Relaxed structures from a DFT study of interstitial Si in As2Te3 (C2/m)

They can include metastable forms and reference structures, such as a clean host or a free molecule. Learned potentials proposed many of the starting structures, and made any amorphous part.

A periodic cell (20 As, 1 Si and 30 Te atoms, charge +2), relaxed in r2SCAN+rVV10:
51
Lattice="-0.8559 0 9.9521 7.3066 -10.0542 0.0239 7.3066 10.0542 0.0239" pbc="T T T"
Te 5.4 -6.042 0.26
Te 5.44 -1.993 0.359
Te 12.736 -0.034 0.402
Te 5.48 2.094 0.43
Te 5.468 5.936 0.44
Si 10.206 4.009 0.488
As 2.897 -1.8 1.329
As 10.214 -4.128 1.384
As 10.189 -0.225 1.353
As 2.916 2.108 1.355
Te 7.326 -0.16 2.519
Te 7.349 8.191 2.539
Te 7.377 -7.98 2.601
Te 7.366 -4.105 2.6
As 9.83 4.003 2.786
Te 10.833 -2.025 3.418
Te 3.557 0.003 3.387
Te 3.522 4.015 3.452
Te 7.347 4.036 3.457
Te 3.463 -3.748 3.647
Te 10.733 1.698 3.696
As 8.266 -2.088 4.072
As 0.995 0.074 4.058
As 8.309 -6.04 4.167
As 8.211 1.422 4.379
As 8.249 6.591 4.381
As 5.284 -6.043 5.697
As 5.338 -1.932 5.744
As 12.666 -0.1 5.783
As 5.429 2.007 5.832
As 5.443 6.024 5.839
Te 10.255 -4.03 6.599
Te 2.939 2.012 6.579
Te 10.15 4.01 6.572
Te 2.87 -1.881 6.663
Te 10.189 -0.155 6.691
Te 6.287 -8.073 7.203
Te 6.279 -4.009 7.194
Te 6.375 -0.029 7.309
Te 6.408 4.011 7.325
Te 6.382 8.051 7.335
As 3.647 -3.899 8.379
As 10.958 1.86 8.415
As 3.714 4.018 8.531
As 11.028 -2.114 8.629
As 3.726 0.089 8.601
Te 1.131 0.09 9.539
Te 8.36 1.914 9.462
Te 8.362 6.108 9.469
Te 8.471 -6.04 9.551
Te 8.435 -2.119 9.554

A periodic cell (20 As, 1 Si and 30 Te atoms, charge +2), relaxed in r2SCAN+rVV10 with forces of up to 0.21 eV/Å left:
51
Lattice="-0.8559 0 9.9521 7.3066 -10.0542 0.0239 7.3066 10.0542 0.0239" pbc="T T T"
Te 5.313 -6.024 0.327
Te 5.33 -1.969 0.377
Te 12.623 -0.021 0.405
Te 5.458 2.025 0.397
Te 5.456 6.044 0.395
As 10.058 4.037 1.222
As 2.778 -1.826 1.335
As 10.073 -0.159 1.362
As 2.953 2.068 1.45
As 10.261 -4.06 1.481
Te 7.581 -8.056 2.861
Te 7.581 -3.989 2.856
Te 7.474 0.033 2.888
Te 7.451 4.039 2.875
Te 7.486 8.039 2.882
Te 11.018 -1.964 3.434
Te 3.717 -0.028 3.41
Te 3.768 4.03 3.385
Te 3.708 -3.872 3.463
Te 11.01 1.89 3.483
As 5.255 -6.023 3.779
As 8.545 -1.96 4.328
As 1.247 -0.03 4.306
As 8.642 -6.022 4.351
As 8.485 2.093 4.363
As 8.492 5.979 4.365
As 5.233 -1.978 5.769
As 12.521 -0.012 5.792
As 5.268 2.026 5.801
As 5.256 6.044 5.796
Si 4.972 -6.025 6.126
Te 2.789 2.041 6.631
Te 10.086 -4.032 6.656
Te 2.762 -1.955 6.657
Te 10.051 -0.034 6.682
Te 9.828 4.031 6.693
Te 6.21 -8.007 7.205
Te 6.215 -4.045 7.205
Te 6.234 0.005 7.307
Te 6.237 4.039 7.299
Te 6.225 8.06 7.301
As 3.538 -3.908 8.596
As 10.903 -2.036 8.597
As 3.606 0.048 8.571
As 10.839 1.913 8.62
As 3.598 4.034 8.595
Te 8.33 -2.082 9.648
Te 1.028 0.09 9.617
Te 8.321 6.09 9.649
Te 8.391 -6.023 9.719
Te 8.317 1.979 9.652

A periodic cell (40 As, 1 Si and 60 Te atoms, charge +2), relaxed in r2SCAN+rVV10:
101
Lattice="-14.6132 0 -0.0479 -6.4507 10.0542 -9.9761 -6.4507 -10.0542 -9.9761" pbc="T T T"
Te -14.804 -0.017 -19.623
As -17.347 -0.03 -18.527
Te -12.656 -2.04 -17.079
Te -19.929 -0.009 -17.085
Te -12.638 2 -17.102
Te -23.736 -0.031 -16.67
Te -16.376 -2.008 -16.594
Te -16.411 2.005 -16.611
As -11.607 -4.063 -15.553
As -18.818 -1.991 -15.566
As -11.562 -0.015 -15.586
As -18.855 2.01 -15.572
As -11.576 4.026 -15.587
As -15.078 -4.046 -14.403
As -22.452 -1.994 -14.418
As -15.078 -0.027 -14.428
As -22.406 1.998 -14.425
As -15.076 4.018 -14.447
Si -22.484 -6.036 -13.898
Te -17.518 -4.032 -13.363
Te -17.515 -0.019 -13.387
Te -10.235 2.01 -13.353
Te -17.514 4.019 -13.413
Te -10.235 6.028 -13.352
Te -10.33 -6.032 -13.294
Te -10.26 -1.998 -13.316
Te -14.019 -6.034 -12.854
Te -21.296 -4.005 -12.896
Te -14.013 -2.02 -12.868
Te -21.337 -0.002 -12.908
Te -14.014 2.003 -12.898
Te -21.319 4.017 -12.934
Te -14.012 6.027 -12.897
As -16.559 -2.049 -11.459
As -16.566 1.982 -11.521
As -16.574 6.05 -11.52
As -16.594 -6.031 -11.422
As -9.315 0.006 -11.407
As -9.298 4.018 -11.425
As -9.316 8.029 -11.404
As -9.367 -8.084 -11.311
As -9.362 -3.98 -11.307
Te -19.169 1.992 -10.468
Te -19.169 6.04 -10.462
Te -19.164 -2.057 -10.409
Te -11.87 -8.071 -10.259
Te -19.155 -6.032 -10.344
Te -11.865 -3.996 -10.254
Te -11.843 0.023 -10.287
Te -11.826 4.018 -10.299
Te -11.846 8.01 -10.291
Te -15.677 4.02 -9.788
Te -15.634 -8.033 -9.682
Te -15.632 -4.024 -9.681
Te -15.649 -0.006 -9.727
Te -8.31 2.019 -9.695
Te -8.311 6.026 -9.699
Te -15.65 8.048 -9.723
Te -8.364 -6.031 -9.633
Te -8.349 -1.993 -9.647
As -18.27 4.018 -8.863
As -18.237 -0.102 -8.804
As -18.229 8.151 -8.793
As -18.183 -8.007 -8.609
As -18.177 -4.047 -8.603
As -10.822 2.014 -8.598
As -10.826 6.028 -8.598
As -10.89 -6.031 -8.527
As -10.892 -1.977 -8.545
Te -13.488 -6.029 -7.098
Te -6.187 -4.006 -7.125
Te -13.469 -1.998 -7.1
Te -6.199 0.032 -7.096
Te -13.407 1.997 -7.107
Te -6.221 4.018 -7.105
Te -13.411 6.05 -7.113
Te -17.291 -6.031 -6.692
Te -17.278 -1.983 -6.695
Te -17.306 1.906 -6.696
Te -17.31 6.13 -6.698
Te -9.953 -4.019 -6.632
Te -9.916 -0.003 -6.616
Te -9.877 4.022 -6.621
As -15.751 4.017 -6.278
As -12.395 -4.018 -5.59
As -5.106 -1.99 -5.611
As -12.356 -0.012 -5.584
As -5.144 2.058 -5.562
As -12.299 4.028 -5.59
As -15.957 -4.017 -4.449
As -8.622 -1.992 -4.447
As -15.993 -0.027 -4.434
As -8.623 2.025 -4.422
Te -11.061 -1.997 -3.41
Te -11.064 2.019 -3.384
Te -3.807 -0.014 -3.341
Te -14.884 -2.019 -2.927
Te -7.557 0.005 -2.887
Te -14.846 1.988 -2.915
As -10.109 0.038 -1.478
Te -12.711 0.04 -0.43

A periodic cell (20 As, 1 Si and 30 Te atoms, charge +1, atomic moments summing to 0.6 μB), relaxed in r2SCAN+rVV10:
51
Lattice="-0.8559 0 9.9521 7.3066 -10.0542 0.0239 7.3066 10.0542 0.0239" pbc="T T T"
Te 5.432 -2.012 0.324
Te 5.503 2.04 0.318
Te 5.307 -6.038 0.372
Te 5.486 6.103 0.37
Te 12.67 0.041 0.482
As 2.932 -1.905 1.297
As 10.055 3.969 1.325
As 10.282 -3.982 1.46
As 10.182 -0.022 1.498
As 3.04 2.064 1.458
Te 7.303 -0.048 2.724
Te 7.302 4.09 2.753
Te 7.634 -4.013 2.869
Te 7.685 -8.099 2.995
Te 7.589 8.034 2.953
Te 3.87 4.063 3.445
Te 3.774 -3.958 3.472
Te 10.995 -1.926 3.483
Te 3.878 -0.039 3.467
As 5.311 -6.188 3.732
Te 10.707 2.032 3.662
As 8.491 -1.943 4.285
As 7.754 2.015 4.326
As 8.513 5.937 4.311
As 8.737 -6.029 4.416
As 1.425 -0.074 4.429
As 5.159 2.051 5.599
As 5.157 -2.004 5.67
As 12.483 0.018 5.76
As 5.189 6.083 5.751
Si 5.079 -6.06 6.093
Te 2.71 -1.998 6.648
Te 10.035 -3.972 6.693
Te 10.022 0.002 6.707
Te 2.648 2.062 6.721
Te 9.948 4.004 6.716
Te 6.179 0.024 7.139
Te 6.234 -4.051 7.155
Te 6.2 4.046 7.15
Te 6.213 8.105 7.249
Te 6.205 -8.048 7.262
As 3.629 0.045 8.501
As 3.571 -4.037 8.556
As 10.92 -1.961 8.645
As 10.851 1.96 8.631
As 3.622 4.052 8.55
Te 8.388 -2.01 9.726
Te 1.1 0.064 9.696
Te 8.317 1.99 9.68
Te 8.365 6.075 9.659
Te 8.446 -6.014 9.779

A periodic cell (40 As, 1 Si and 60 Te atoms, charge +1, atomic moments summing to 0.6 μB), relaxed in r2SCAN+rVV10:
101
Lattice="-14.6132 0 -0.0479 -6.4507 10.0542 -9.9761 -6.4507 -10.0542 -9.9761" pbc="T T T"
Te -14.813 -0.023 -19.634
As -17.352 -0.014 -18.545
Te -12.666 -2.055 -17.065
Te -19.952 -0.011 -17.105
Te -12.649 1.985 -17.07
Te -23.736 -0.041 -16.667
Te -16.38 -1.992 -16.602
Te -16.438 2.001 -16.623
As -11.638 -4.102 -15.589
As -18.828 -1.983 -15.586
As -11.552 -0.026 -15.56
As -18.885 2.005 -15.589
As -11.563 4.008 -15.567
As -22.475 -2.012 -14.455
As -15.11 -4.022 -14.411
As -15.075 -0.018 -14.386
As -22.448 1.997 -14.448
As -15.083 4.015 -14.416
Si -22.465 -6.051 -13.954
Te -17.539 -4.001 -13.354
Te -17.526 -0.014 -13.374
Te -10.271 2.002 -13.365
Te -17.531 4.002 -13.399
Te -10.271 6.039 -13.364
Te -10.305 -6.056 -13.29
Te -10.281 -2.028 -13.34
Te -14.034 -6.019 -12.875
Te -21.311 -4.015 -12.921
Te -14.014 -2.002 -12.85
Te -21.363 -0.018 -12.939
Te -14.018 2.012 -12.867
Te -21.352 4.017 -12.95
Te -14.039 6.021 -12.884
As -16.626 -6.047 -11.474
As -16.6 1.995 -11.502
As -16.603 6.036 -11.486
As -9.345 8.075 -11.451
As -9.385 -4.057 -11.376
As -16.565 -2.024 -11.412
As -9.319 -0.028 -11.417
As -9.312 4.044 -11.42
As -9.364 -8.081 -11.344
Te -19.152 -2.017 -10.364
Te -19.181 1.982 -10.438
Te -19.195 6.036 -10.447
Te -11.883 -8.071 -10.28
Te -19.171 -6.027 -10.34
Te -11.875 -4.007 -10.277
Te -11.842 0.022 -10.275
Te -11.836 4.017 -10.277
Te -11.867 8.008 -10.296
Te -15.711 4.016 -9.765
Te -15.663 -8.041 -9.715
Te -15.648 -4.018 -9.67
Te -8.361 -2.02 -9.682
Te -15.66 0.02 -9.684
Te -8.324 2.014 -9.717
Te -8.322 6.044 -9.729
Te -15.668 8.038 -9.727
Te -8.374 -6.041 -9.64
As -18.307 3.988 -8.801
As -18.24 8.121 -8.778
As -18.198 -0.036 -8.705
As -18.202 -8.017 -8.623
As -18.192 -4.037 -8.619
As -10.877 -2.007 -8.567
As -10.822 2.014 -8.592
As -10.828 6.057 -8.598
As -10.9 -6.056 -8.54
Te -6.342 -0.048 -7.21
Te -6.349 4.05 -7.218
Te -13.515 -6.039 -7.119
Te -6.208 -4.024 -7.114
Te -13.487 -1.997 -7.088
Te -13.399 2.005 -7.057
Te -13.411 6.056 -7.107
Te -17.289 -6.041 -6.687
Te -17.317 -1.976 -6.667
Te -17.322 6.075 -6.703
Te -9.974 -4.037 -6.625
Te -9.908 -0.01 -6.586
Te -17.508 1.982 -6.564
Te -9.863 4.03 -6.589
As -15.739 3.905 -6.342
As -12.428 -4.023 -5.606
As -5.166 -1.997 -5.626
As -5.822 2.002 -5.594
As -12.285 4.037 -5.55
As -12.347 -0.025 -5.547
As -15.986 -4.013 -4.465
As -8.679 -2.009 -4.46
As -16.08 0.017 -4.5
As -8.53 2.028 -4.489
Te -11.111 -2.021 -3.406
Te -11.116 2.026 -3.365
Te -3.858 0.009 -3.326
Te -14.926 -1.995 -2.974
Te -7.592 -0.016 -2.905
Te -14.88 1.97 -2.923
As -10.155 0.054 -1.516
Te -12.738 0.026 -0.408

A periodic cell (20 As, 1 Si and 30 Te atoms, charge +3, atomic moments summing to 0.6 μB), relaxed in r2SCAN+rVV10 with forces of up to 0.11 eV/Å left:
51
Lattice="-0.8559 0 9.9521 7.3066 -10.0542 0.0239 7.3066 10.0542 0.0239" pbc="T T T"
Te 5.351 -6.037 0.23
Te 5.41 -1.983 0.339
Si 10.155 4.009 0.327
Te 12.717 -0.053 0.384
Te 5.431 2.089 0.399
Te 5.43 5.941 0.405
As 10.163 -4.124 1.396
As 2.895 -1.816 1.371
As 10.191 -0.208 1.387
As 2.858 2.108 1.374
As 9.851 4.006 2.642
Te 7.403 -7.989 2.675
Te 7.392 -4.094 2.669
Te 7.403 -0.128 2.711
Te 7.435 8.147 2.765
Te 10.895 -2.043 3.376
Te 3.623 0.027 3.351
Te 3.561 4.02 3.4
Te 7.387 4.009 3.376
Te 3.611 -3.841 3.574
Te 10.87 1.788 3.626
As 8.381 -6.039 4.216
As 8.367 -2.138 4.162
As 1.098 0.13 4.151
As 8.382 1.525 4.5
As 8.47 6.518 4.548
As 5.29 -6.051 5.685
As 5.298 -1.954 5.701
As 12.648 -0.072 5.746
As 5.401 2.01 5.824
As 5.414 6.023 5.831
Te 10.223 -4.027 6.576
Te 2.797 -1.903 6.583
Te 10.146 -0.131 6.606
Te 2.905 2.011 6.551
Te 10.142 4.001 6.56
Te 6.267 -8.077 7.201
Te 6.249 -3.999 7.178
Te 6.306 -0.056 7.285
Te 6.33 8.073 7.307
Te 6.355 4.014 7.353
As 3.612 -3.895 8.357
As 10.929 1.842 8.392
As 3.634 4.018 8.514
As 3.678 0.116 8.645
As 10.979 -2.133 8.661
Te 8.315 1.88 9.396
Te 8.307 6.137 9.413
Te 8.395 -6.041 9.567
Te 8.383 -2.087 9.59
Te 1.076 0.057 9.583

A periodic cell (20 As, 1 Si and 30 Te atoms, charge +2), relaxed in HSE06:
51
Lattice="-0.8559 0 9.9521 7.3066 -10.0542 0.0239 7.3066 10.0542 0.0239" pbc="T T T"
Te 5.294 -6.023 0.287
Te 5.324 -1.963 0.34
Te 12.625 -0.023 0.362
Te 5.433 2.034 0.371
Te 5.433 6.035 0.369
As 10.081 4.034 1.199
As 2.806 -1.81 1.333
As 10.108 -0.174 1.356
As 10.267 -4.074 1.484
As 2.959 2.085 1.458
Te 7.609 -8.062 2.873
Te 7.612 -3.987 2.864
Te 7.542 0.038 2.907
Te 7.492 4.037 2.914
Te 7.549 8.028 2.907
Te 11.047 -1.962 3.418
Te 3.74 -0.031 3.397
Te 3.768 4.032 3.399
Te 3.734 -3.868 3.456
Te 11.036 1.882 3.48
As 5.228 -6.022 3.763
As 8.637 -6.022 4.33
As 8.603 -1.965 4.327
As 1.3 -0.027 4.309
As 8.539 2.093 4.378
As 8.546 5.974 4.38
As 5.162 -1.969 5.763
As 12.459 -0.021 5.786
As 5.234 2.029 5.805
As 5.228 6.039 5.802
Si 4.942 -6.023 6.133
Te 2.775 2.039 6.638
Te 10.077 -4.028 6.662
Te 2.72 -1.951 6.677
Te 10.019 -0.039 6.702
Te 9.812 4.033 6.692
Te 6.154 -8.018 7.197
Te 6.16 -4.03 7.196
Te 6.181 0.009 7.298
Te 6.205 4.036 7.291
Te 6.176 8.057 7.294
As 3.524 -3.885 8.586
As 10.891 -2.055 8.6
As 3.588 0.068 8.577
As 10.824 1.895 8.607
As 3.6 4.034 8.593
Te 8.416 -6.023 9.747
Te 8.352 -2.093 9.677
Te 1.046 0.103 9.65
Te 8.331 1.98 9.665
Te 8.335 6.087 9.664

A periodic cell (20 As, 1 Si and 30 Te atoms, charge +1, net moment 1 μB), relaxed in HSE06 with forces of up to 0.13 eV/Å left:
51
Lattice="-0.8559 0 9.9521 7.3066 -10.0542 0.0239 7.3066 10.0542 0.0239" pbc="T T T"
Te 5.421 -2.003 0.293
Te 5.483 2.04 0.3
Te 5.293 -6.037 0.354
Te 12.655 0.038 0.443
Te 5.469 6.095 0.353
As 2.938 -1.908 1.273
As 10.075 3.97 1.314
As 10.298 -3.984 1.46
As 10.199 -0.025 1.485
As 3.046 2.074 1.46
Te 7.349 -0.039 2.74
Te 7.332 4.075 2.769
Te 7.651 -4.016 2.864
Te 7.714 -8.086 2.989
Te 7.641 8.014 2.961
Te 3.86 4.058 3.448
Te 3.791 -3.961 3.462
Te 11 -1.918 3.479
Te 3.879 -0.048 3.465
As 5.285 -6.167 3.722
Te 10.71 2.045 3.675
As 8.519 -1.943 4.277
As 7.788 2.013 4.326
As 8.553 5.916 4.312
As 8.73 -6.023 4.391
As 1.451 -0.069 4.406
As 5.135 2.039 5.622
As 5.123 -1.994 5.687
As 5.162 6.084 5.749
As 12.44 0.009 5.771
Si 5.046 -6.05 6.103
Te 10.039 -3.97 6.704
Te 2.71 -2.004 6.669
Te 10.014 0.003 6.728
Te 2.666 2.057 6.725
Te 9.927 4.012 6.738
Te 6.152 0.031 7.14
Te 6.171 4.038 7.134
Te 6.169 -8.05 7.246
Te 6.202 -4.043 7.158
Te 6.17 8.094 7.244
As 3.624 0.05 8.513
As 3.557 -4.038 8.558
As 10.905 -1.968 8.641
As 10.831 1.958 8.62
As 3.621 4.05 8.554
Te 1.126 0.081 9.712
Te 8.335 1.997 9.689
Te 8.389 6.074 9.679
Te 8.476 -6.018 9.798
Te 8.408 -2.014 9.76

A periodic cell (20 As, 1 Si and 30 Te atoms, charge +2), relaxed in DD-RSH-CAM:
51
Lattice="-0.8559 0 9.9521 7.3066 -10.0542 0.0239 7.3066 10.0542 0.0239" pbc="T T T"
Te 5.288 -6.022 0.285
Te 5.321 -1.974 0.336
Te 12.626 -0.009 0.359
Te 5.453 2.022 0.36
Te 5.457 6.044 0.356
As 10.052 4.034 1.203
As 2.762 -1.834 1.34
As 10.069 -0.149 1.364
As 10.265 -4.065 1.482
As 2.954 2.078 1.458
Te 7.667 -8.055 2.921
Te 7.672 -3.997 2.912
Te 7.572 0.01 2.949
Te 7.574 8.052 2.949
Te 7.522 4.036 2.963
Te 3.78 -3.862 3.434
Te 11.124 -1.953 3.417
Te 3.814 -0.04 3.395
Te 3.846 4.032 3.399
Te 11.082 1.875 3.461
As 5.3 -6.022 3.724
As 8.726 -6.023 4.396
As 8.68 -1.969 4.379
As 1.375 -0.028 4.362
As 8.599 2.095 4.431
As 8.608 5.97 4.432
As 5.084 -1.964 5.713
As 12.387 -0.024 5.739
As 5.167 2.025 5.746
As 5.165 6.045 5.746
Si 4.94 -6.022 6.089
Te 2.714 2.041 6.648
Te 9.787 4.033 6.635
Te 10.021 -4.03 6.671
Te 2.643 -1.952 6.679
Te 9.946 -0.04 6.704
Te 6.121 -8.025 7.181
Te 6.124 -4.02 7.176
Te 6.17 4.035 7.234
Te 6.14 0.01 7.254
Te 6.141 8.058 7.254
As 3.526 -3.88 8.584
As 10.893 -2.058 8.605
As 3.585 0.073 8.581
As 10.825 1.891 8.604
As 3.618 4.034 8.597
Te 8.323 -2.101 9.693
Te 1.012 0.114 9.667
Te 8.295 1.976 9.663
Te 8.299 6.091 9.662
Te 8.408 -6.021 9.766

A periodic cell (20 As, 1 Si and 30 Te atoms, charge +1, net moment 1 μB), relaxed in DD-RSH-CAM:
51
Lattice="-0.8559 0 9.9521 7.3066 -10.0542 0.0239 7.3066 10.0542 0.0239" pbc="T T T"
Te 5.416 -2.008 0.305
Te 5.504 2.038 0.298
Te 5.297 -6.037 0.36
Te 5.488 6.1 0.352
Te 12.656 0.046 0.453
As 2.903 -1.919 1.285
As 10.061 3.975 1.324
As 10.291 -3.983 1.463
As 10.175 -0.009 1.493
As 3.034 2.069 1.455
Te 7.35 -0.064 2.748
Te 7.33 4.092 2.783
Te 7.677 -4.021 2.887
Te 7.736 -8.095 2.995
Te 7.643 8.031 2.974
Te 3.817 -3.95 3.445
Te 11.039 -1.92 3.482
Te 3.92 -0.052 3.473
Te 3.896 4.062 3.452
As 5.321 -6.177 3.704
Te 10.699 2.045 3.689
As 8.553 -1.95 4.309
As 7.777 2.008 4.335
As 8.58 5.933 4.328
As 8.762 -6.039 4.426
As 1.484 -0.072 4.443
As 5.115 2.032 5.588
As 5.105 -1.993 5.664
As 12.414 0.012 5.735
As 5.132 6.082 5.718
Si 5.065 -6.048 6.087
Te 10.004 -3.975 6.701
Te 2.676 -2 6.659
Te 9.98 0 6.725
Te 2.63 2.057 6.721
Te 9.928 4.014 6.711
Te 6.144 0.027 7.138
Te 6.163 4.043 7.113
Te 6.16 -8.055 7.246
Te 6.192 -4.039 7.173
Te 6.155 8.099 7.223
As 3.57 -4.03 8.549
As 3.638 0.049 8.524
As 10.913 -1.964 8.629
As 10.84 1.952 8.616
As 3.646 4.053 8.55
Te 1.106 0.081 9.706
Te 8.317 1.992 9.694
Te 8.367 6.077 9.674
Te 8.472 -6.019 9.797
Te 8.39 -2.014 9.756

A periodic cell (20 As and 30 Te atoms), relaxed in DD-RSH-CAM:
50
Lattice="-0.8559 0 9.9521 7.3066 -10.0542 0.0239 7.3066 10.0542 0.0239" pbc="T T T"
Te 5.419 -6.032 0.327
Te 5.448 -2.013 0.339
Te 5.459 2.005 0.349
Te 5.459 6.04 0.349
Te 12.754 0.004 0.364
As 2.937 -1.986 1.446
As 2.941 2.021 1.428
As 10.2 4.022 1.412
As 10.249 -4.031 1.453
As 10.242 -0.024 1.469
Te 7.654 -8.042 2.874
Te 7.654 -4.024 2.873
Te 7.647 -0.011 2.88
Te 7.646 4.022 2.884
Te 7.649 8.053 2.881
Te 3.848 -4.021 3.393
Te 11.144 -2.016 3.421
Te 3.837 0.004 3.397
Te 11.152 2.008 3.418
Te 3.842 4.022 3.391
As 8.709 -6.033 4.346
As 8.701 -2.017 4.348
As 1.395 0.004 4.325
As 8.707 2.01 4.344
As 8.71 6.032 4.346
As 5.134 -6.032 5.687
As 5.113 -2.025 5.674
As 12.42 0.017 5.699
As 5.201 2.013 5.733
As 5.201 6.034 5.733
Te 2.688 -2.006 6.649
Te 2.752 2.017 6.638
Te 10.059 -4.027 6.662
Te 9.995 -0.005 6.673
Te 10.004 4.022 6.65
Te 6.185 -8.042 7.152
Te 6.185 -4.022 7.151
Te 6.204 -0.031 7.174
Te 6.249 4.023 7.216
Te 6.204 8.075 7.175
As 3.613 -4.021 8.584
As 10.934 -2.009 8.615
As 3.628 -0.001 8.592
As 10.921 2.01 8.61
As 3.659 4.022 8.608
Te 8.44 -6.033 9.706
Te 8.419 -2.021 9.71
Te 1.113 0.008 9.687
Te 8.408 2.002 9.712
Te 8.408 6.04 9.712

A periodic cell (20 As, 1 Si and 30 Te atoms, charge +2), relaxed in r2SCAN+rVV10:
51
Lattice="-0.8559 0 9.9521 7.3066 -10.0542 0.0239 7.3066 10.0542 0.0239" pbc="T T T"
Te 5.289 -6.018 0.294
Te 5.34 -1.978 0.362
Te 12.645 -0.005 0.384
Te 5.461 2.022 0.372
Te 5.466 6.046 0.37
As 10.049 4.031 1.219
As 2.757 -1.831 1.329
As 10.062 -0.151 1.355
As 10.259 -4.071 1.485
As 2.946 2.079 1.459
Te 7.642 -8.059 2.922
Te 7.648 -3.985 2.911
Te 7.554 8.055 2.95
Te 7.549 0.011 2.953
Te 7.499 4.035 2.959
Te 3.774 -3.864 3.417
Te 11.11 -1.958 3.415
Te 3.803 -0.037 3.393
Te 11.076 1.878 3.445
Te 3.846 4.03 3.401
As 5.288 -6.021 3.738
As 8.721 -6.021 4.391
As 8.661 -1.967 4.389
As 1.357 -0.028 4.367
As 8.594 2.103 4.435
As 8.601 5.964 4.434
As 5.106 -1.969 5.691
As 12.408 -0.022 5.717
As 5.166 2.027 5.734
As 5.166 6.045 5.74
Si 4.959 -6.024 6.097
Te 9.806 4.033 6.634
Te 10.019 -4.025 6.678
Te 2.663 -1.956 6.671
Te 9.966 -0.034 6.702
Te 2.714 2.039 6.653
Te 6.143 -8.024 7.185
Te 6.149 -4.025 7.18
Te 6.151 0.01 7.243
Te 6.182 4.032 7.221
Te 6.154 8.062 7.25
As 3.537 -3.872 8.597
As 10.898 -2.046 8.618
As 3.591 0.061 8.591
As 10.833 1.886 8.621
As 3.621 4.036 8.596
Te 8.315 -2.107 9.686
Te 1.003 0.114 9.65
Te 8.287 1.987 9.652
Te 8.297 6.074 9.653
Te 8.395 -6.024 9.751

A periodic cell (20 As, 1 Si and 30 Te atoms, charge +1, atomic moments summing to 0.6 μB), relaxed in r2SCAN+rVV10:
51
Lattice="-0.8559 0 9.9521 7.3066 -10.0542 0.0239 7.3066 10.0542 0.0239" pbc="T T T"
Te 5.42 -2.015 0.315
Te 5.5 2.032 0.315
Te 5.311 -6.035 0.364
Te 5.493 6.108 0.361
Te 12.676 0.047 0.475
As 2.895 -1.92 1.279
As 10.063 3.972 1.311
As 3.022 2.073 1.448
As 10.284 -3.987 1.456
As 10.177 -0.009 1.484
Te 7.348 -0.06 2.757
Te 7.327 4.094 2.784
Te 7.662 -4.023 2.89
Te 7.717 -8.096 2.995
Te 7.617 8.036 2.983
Te 3.814 -3.95 3.435
Te 11.046 -1.921 3.476
Te 3.917 -0.043 3.471
Te 3.895 4.051 3.452
As 5.323 -6.183 3.722
Te 10.708 2.035 3.66
As 8.553 -1.958 4.319
As 7.776 2.013 4.343
As 8.569 5.941 4.344
As 8.765 -6.046 4.437
As 1.473 -0.07 4.454
As 5.119 2.033 5.588
As 5.107 -1.988 5.653
As 12.415 0.012 5.725
As 5.131 6.081 5.712
Si 5.081 -6.05 6.091
Te 10.001 -3.97 6.71
Te 2.677 -2.005 6.665
Te 9.974 0.013 6.715
Te 2.628 2.054 6.727
Te 9.941 4.01 6.709
Te 6.159 0.021 7.143
Te 6.174 4.053 7.121
Te 6.214 -4.041 7.176
Te 6.178 8.104 7.213
Te 6.178 -8.056 7.25
As 3.642 0.047 8.525
As 3.571 -4.034 8.551
As 10.917 -1.953 8.627
As 10.845 1.95 8.629
As 3.647 4.051 8.553
Te 8.378 -2.012 9.734
Te 1.09 0.08 9.698
Te 8.306 1.997 9.675
Te 8.356 6.071 9.657
Te 8.448 -6.02 9.782
